compound & symmetry & case & theory & remark & result & lab value \\
\hline
full-Heusler Co$_2$FeAl & - & - & GGA-PBEsol & - & unit-cell parameter a 5.642 angstrom; density 7.422 g/cm^3; average nearest-neighbour interatomic distance 2.443 angstrom & a = 5.73 Å (298 K) \\
orthorhombic NbWMo$_2$S$_8$ & Pmm2 & biaxially strained by -1% in the (010) plane & GFN1-xTB (tight binding) & doubtful: it relaxed to a cell whose proportions differ from the given one's by over 8% & average volume per atom 16.8 Å^3/atom & - \\
MoRu & P-6m2 & -3.6% biaxial strain in the (0001) plane & MACE-MPA-0 (machine-learned potential) & - & E$_{strained}$ − E$_{unstrained}$ 58.92 meV/atom; half-trace of the in-plane stress tensor (compression negative) -19.81 GPa & - \\
PdNi3Ge2Si2 & Pm & - & r²SCAN & - & mean density of states in a window of roughly ±0.2 eV centred on E$_F$ 0.298 states/eV per atom & - \\
hexagonal Y$_3$Co$_8$Sn$_4$ & P6$_3$mc & - & GGA-PBE & - & computed k-mesh bandgap (can be wider than the actual bandgap, values under 0.1 eV given as 0) 0.00 eV & - \\
B4 ZnO & - & [11-20]–[0001] shear strain: +3% & DFT-LDA & - & E$_{strained}$ − E$_{unstrained}$ 1.191 meV/atom; τ 1.127 GPa & - \\
monoclinic W$_2$MoCrN$_4$ & Cm & biaxially strained by +1.5% in the (100) plane & GGA-PBE & doubtful & mean density of states in a window of roughly ±0.2 eV centred on E$_F$ 0.501 states/eV per atom; E$_{strained}$ − E$_{unstrained}$ 8.231 meV/atom; half-trace of the in-plane stress tensor (compression negative) 9.078 GPa & - \\
rhombohedral ordered Ga$_{0.5}$Al$_{0.5}$P & R3m & - & GGA-PBEsol & - & density 3.247 g/cm^3; average nearest-neighbour interatomic distance 2.360 angstrom; unit-cell parameter a 3.857 angstrom; c-axis lattice parameter 37.78 angstrom; mean P-site bond distance (CN = 4) 2.362 angstrom & - \\
tetragonal Fe$_3$Co$_3$Ni$_4$ & P4mm & +1% axial strain in the [001] direction & GGA-PBE & - & net spin moment 1.55 Bohr magnetons per atom & unstrained Fe3Co3Ni4 (alloy, Fm-3m): saturation moment per atom 1.459 μB (saturation magnetisation from 60-300 K extrapolated to 0 K) \\
tetragonal ordered Mg$_{0.5}$Hg$_{0.5}$S & P-4m2 & - & GGA-PBEsol & - & m$_h$* (harmonic average over directions) 0.339 m₀; VRH shear modulus G 16.69 GPa; modulus of elasticity (Hill average) 45.74 GPa; elastic stiffness coefficient c$_{11}$ 90.07 GPa; elastic stiffness coefficient c$_{12}$ 38.80 GPa & - \\
LaYTe$_6$ & - & atomically thin sheet & rSCAN & - & mean density of states in a window of roughly ±0.2 eV centred on E$_F$ 0.196 states/eV per atom & - \\
orthorhombic InAl$_2$As$_3$ & C222 & -1.6% axial strain in the [010] direction & GGA-PBEsol & - & E$_{strained}$ − E$_{unstrained}$ 1.240 meV/atom; tension-positive uniaxial stress -0.961 GPa & - \\
monoclinic TaNbAs$_2$P$_2$ & Cm & +2% axial strain in the [001] direction & SevenNet-0 (machine-learned potential) & - & E$_{strained}$ − E$_{unstrained}$ 2.053 meV/atom; tension-positive uniaxial stress 2.024 GPa & - \\
orthorhombic GaBO$_2$S & Ima2 & - & GGA-PBE & - & computed energy gap 1.62 eV & - \\
Sr2HfNbO6 & P4/mmm & +0.75% uniaxial strain along [001] & GGA-PBE & - & average volume per atom 13.9 Å^3/atom & - \\
tetragonal HfSnS$_4$ & P-4m2 & - & PET-OMat-S (machine-learned potential) & - & elastic stiffness coefficient c$_{11}$ 83.53 GPa; elastic stiffness coefficient c$_{12}$ 114.1 GPa; elastic stiffness coefficient c$_{13}$ 40.76 GPa; elastic stiffness coefficient c$_{33}$ 72.89 GPa; elastic stiffness coefficient c$_{44}$ -35.63 GPa & - \\
BiSbSe$_3$ & - & atomically thin sheet & r2SCAN+D4 & doubtful & E$_{vac}$ − E$_{VBM}$ 5.91 eV & - \\
tetragonal SrCaTa$_2$O$_6$ & I-42m & - & SevenNet-0 (machine-learned potential) & without LO-TO splitting & top zone-centre optical mode 717 1/cm & - \\
zinc blende GaAs & - & +3% axial strain in the [110] direction & DFT-LDA & - & average volume per atom 22.9 Å^3/atom & unstrained GaAs (F-43m): volume 22.59 Å³/atom (diffraction) \\
B19 MoIr & Pmma & +2% strain along [010], no Poisson relaxation & SevenNet-0 (machine-learned potential) & - & E$_{strained}$ − E$_{unstrained}$ 7.425 meV/atom; tension-positive uniaxial stress 7.561 GPa & - \\
B2 MgAg & - & biaxially strained by +0.75% in the (111) plane & vdW-DF-C09 & - & computed energy gap 0.00 eV & unstrained MgAg (Pm-3m): band gap 0 eV (metallic, no gap) \\
WPtS4 & - & sheet & GGA-PBEsol & - & average nearest-neighbour interatomic distance 2.356 angstrom; separation of the outermost nuclei along the surface normal 3.225 angstrom; unit-cell parameter a 3.284 angstrom; lattice constant b 5.887 angstrom; mean Pt-site bond distance (CN = 8) 2.568 angstrom & - \\
cubic SnP$_2$ & Pa-3 & - & GGA-PBEsol & - & mean density of states in a window of roughly ±0.4 eV centred on E$_F$ 0.236 states/eV per atom & - \\
tetragonal CuSiSb$_2$ & P4/mmm & pressurized to 4 GPa & GGA-PBE & - & computed energy gap 0.00 eV & - \\